Calculations on Cs$_{2}$MnCdBr$_{6}$ (P$\bar{3}$m1) (1/1 superlattice) with DFT-r2SCAN yield a theoretical energy band gap of 3.05 eV.
Calculations on Sr$_{6}$SnSiO$_{2}$ (P4/mmm) (1/1 superlattice) with DFT-HSE06 yield a theoretical energy band gap of 0.24 eV.
Calculations on LaSO (Cmce) with DFT-HSE06 yield a theoretical energy band gap of 2.55 eV. Experimentally, it has an optical gap of 2.56 eV (the onset of absorption within the sulphur pairs, at an unstated temperature, by diffuse reflectance, on a powder).
Calculations on In$_{2}$Al$_{2}$N$_{3}$As (P3m1) with DFT-r2SCAN yield a theoretical energy band gap of 0.00 eV.
Calculations on PdPtSi (P4/nmm) (1/1 superlattice) with DFT-HSE06 yield a theoretical energy band gap of 0.00 eV.
With DFT-HSE06, we obtain for Sr2Fe2Bi2N (C2/m) (remark: not the ground state) a theoretical energy band gap of 0.00 eV.
Calculations on Ba$_{2}$Sr$_{3}$Pt (Immm) with MS-PBEl yield a theoretical energy band gap of 0.00 eV.
With DFT-r2SCAN, we obtain for YZn$_{2}$AlGa (P4/nmm) (1/1 superlattice) a theoretical energy band gap of 0.00 eV.